Q: What does r2SCAN give for rhombohedral CuCrTe$_2$ (R$\bar{3}$m, #166) (under an applied pressure of 4 GPa)?
A: The DOS within ~0.2 eV of E$_F$ is 0.136 states/eV per atom, the spin polarization around the Fermi energy is 88.07 % and the largest atomic spin magnetic moment is 3.161 Bohr magnetons.

Q: What does SOGGA give for ε-Au$_3$In (+2.25% (001) biaxial strain)?
A: The volume per atom is 17.8 Å³/atom.
In experiments on unstrained Au3In (Pmmn), the volume is 17.98 Å³/atom (diffraction).

Q: What does SCAN give for L12 Ag$_3$In (+2.4% strain along [110], no Poisson relaxation)?
A: The DOS within ~0.2 eV of E$_F$ is 0.290 states/eV per atom and the average band velocity magnitude at E$_F$ is 12.74 10⁵ m/s.

Task: estimate the PBEsol result for Ag2ZnSiS2Te2 (C2).
Answer: E$_{onset}$ (α = 10 μm⁻¹) 2.021 eV, reflectivity at 589 nm 32.92 %, n at 589 nm 3.592, extinction coefficient κ (λ = 589 nm) 0.575, n at 193 nm 1.744 and extinction coefficient κ (λ = 193 nm) 2.165

Task: estimate the TASK result for CdAsI (P21/m) (+3% biaxial strain in the (001) plane, other dimensions held).
Answer: calculated electronic band gap 0.00 eV

Task: estimate the HSE06 result for hexagonal CsRbLa$_2$O$_4$ (P$\bar{6}$m2, #187).
Answer: E$_{onset}$ (α = 10 μm⁻¹) 5.532 eV, reflectivity at 589 nm 9.386 %, n at 589 nm 1.883, extinction coefficient κ (λ = 589 nm) 0.000, n at 193 nm 2.282 and extinction coefficient κ (λ = 193 nm) 0.328

Q: What does PET-OMat-S+D3(BJ) (machine-learned potential) give for triclinic BeCuGaSe$_3$ (P1, #1) (ordering with Cm symmetry, 71% of pairs unlike)?
A: The volume per atom is 19.9 Å³/atom.

Q: What does HSE12s give for Hf9Ni11 (I4/m) (at 6 GPa)?
A: The calculated electronic band gap is 0.00 eV.

Q: What does r2SCAN give for orthorhombic Ba$_3$SiI$_2$ (Immm, #71)?
A: The volume per atom is 44.0 Å³/atom.
Experiment gives Ba3SiI2 (Fddd) a volume of 43.50 Å³/atom (diffraction).

Q: What does DD-r²SCANH give for tetragonal Mg$_2$AuAlTe$_4$ (I$\bar{4}$2m, #121)?
A: The calculated smallest direct gap is 2.291 eV.

Task: estimate the r²SCAN+SOC result for L10 FePt (P4/mmm, #123).
Answer: DOS within ~0.2 eV of E$_F$ 0.625 states/eV per atom, largest atomic spin magnetic moment 3.232 Bohr magnetons and maximum absolute site-resolved orbital moment m$_{orb}$ 0.060 Bohr magnetons
In the lab, FePt (P4/mmm) shows an ordered moment of 2.8 μB (for Fe, by neutron diffraction, on a bulk sample).

Q: What does PET-MAD-S 1.6 (machine-learned potential) give for hexagonal Ti$_4$PbC$_2$Se (P$\bar{6}$m2, #187)?
A: The polycrystalline shear modulus in the Voigt-Reuss-Hill approximation is 88.09 GPa, the Young's modulus (Voigt–Reuss–Hill average) is 214.1 GPa, the elastic tensor component C$_{11}$ is 249.0 GPa, the elastic tensor component C$_{12}$ is 72.73 GPa, the elastic tensor component C$_{13}$ is 61.23 GPa and the elastic tensor component C$_{33}$ is 239.7 GPa.